Q: What does DFT (PBE) give for the titanium bismuth scandium oxide TiBiSc2O6 [R3, #146]?
A: The volume is 12.7 A^3/atom.

Task: estimate the PBE+D3(BJ) result for S3SeTiW [P3m1, #156].
Answer: volume 18.4 A^3/atom

Task: estimate the DFT (LDA) result for simple cubic elemental antimony (at 0.5 gigapascals).
Answer: volume 27.9 A^3/atom
As measured, Sb (Pm-3m) at ambient pressure has a volume of 31.55 Å³/atom (diffraction).

Q: What does rigid-ion Morse (force field) give for GeSi2O6 [C222] (-1% uniaxial strain along [001])?
A: The volume is 14.9 A^3/atom.

Q: What does DFT (LDA) give for BaO6SrTe2 [Pm, #6]?
A: The volume is 16.6 A^3/atom.

Task: estimate the GFN1-xTB (tight binding) result for the hafnium titanium nitride HfTi5N6 [P2/m, #10] (under biaxial strain of -3.6% in the (001) plane).
Answer: volume 8.9 A^3/atom

Q: What does DFT (PBE) give for perovskite barium metastannate (optimized from Pm-3m input geometry)?
A: The volume is 14.5 A^3/atom.
When it is measured, the volume is 13.87 Å³/atom (diffraction).

Task: estimate the PET-OMat-S+D3(BJ) (machine-learned potential) result for lanthanum gallium oxide [P6_3/mmc, #194] (at 3 gigapascals).
Answer: volume 13.9 A^3/atom
In the lab, LaGaO3 (Pnma) at ambient pressure shows a volume of 11.78 Å³/atom (diffraction).

Task: estimate the DFT (r2SCAN) result for the scandium gallium yttrium nitride ScGa2Y3N6 [C2/m, #12].
Answer: volume 12.4 A^3/atom

Task: estimate the DFT (PBEsol) result for intermetallic CoAg2Cu [Pmm2, #25] (at 3 gigapascals).
Answer: volume 13.7 A^3/atom

Task: estimate the PBE+D3(BJ) result for P4Si3 [P6_3/m, #176].
Answer: volume 21.4 A^3/atom

Task: estimate the PET-MAD-S 1.6 (machine-learned potential) result for SnSi2Ge3 [P3m1] (at 3 GPa).
Answer: volume 22.8 A^3/atom